Simulation summary

Crystal, Space group, System, measured, Functional, Result
F4MnNi, No. 125, -, -, DFT (PBEsol), largest local magnetic moment (spin contribution) 4.181 μB
EuO3Ti, No. 221, -, -, LDA (VWN), largest local magnetic moment (spin contribution) 6.614 μB
As2Cr4Sc, No. 136, -, -, DFT (PBE), largest local magnetic moment (spin contribution) 0.000 μB
olivine AsFeLiO4, -, -, -, PBE+U, largest local magnetic moment (spin contribution) 3.750 μB
KTiH3, Pm-3m, on the lattice of KVH3, -, DFT (PBE), largest local magnetic moment (spin contribution) 0.951 μB
CrCuS2, No. 160, "under biaxial strain of +2% in the (0001) plane, other dimensions fixed", "unstrained CrCuS2 (R3m): ordered moment = 2.37 μB (for Cr, by neutron diffraction)", DFT (PBEsol), largest local magnetic moment (spin contribution) 2.858 μB; strain energy E_s 7.752 meV/atom; half-trace of the in-plane stress tensor (compression negative) 4.034 GPa
Hf2O8RuV, No. 35, -, -, DFT (PBE), largest local magnetic moment (spin contribution) 0.785 μB
NaNiO2, No. 2, same cell size and shape as NaMnO2, "unstrained NaNiO2 (monoclinic Jahn-Teller distorted layered structure, C2/m): ordered moment = 1 μB (powder, for Ni, neutron diffraction)", r2SCANh, largest local magnetic moment (spin contribution) 0.939 μB
As2CrO9Sr2, No. 11, -, -, r2SCAN meta-GGA, largest local magnetic moment (spin contribution) 2.160 μB
CaNiSi2O6, C2/c, +2% uniaxial strain along [001], -, HSE06 hybrid DFT, largest local magnetic moment (spin contribution) 1.757 μB
Co3O4, No. 227, -, "ordered moment = 3.02 μB (normal spinel, for Co)", PW91, largest local magnetic moment (spin contribution) 2.247 μB
BiCo3O8Zn2, No. 166, -, -, r2SCAN meta-GGA, largest local magnetic moment (spin contribution) 2.840 μB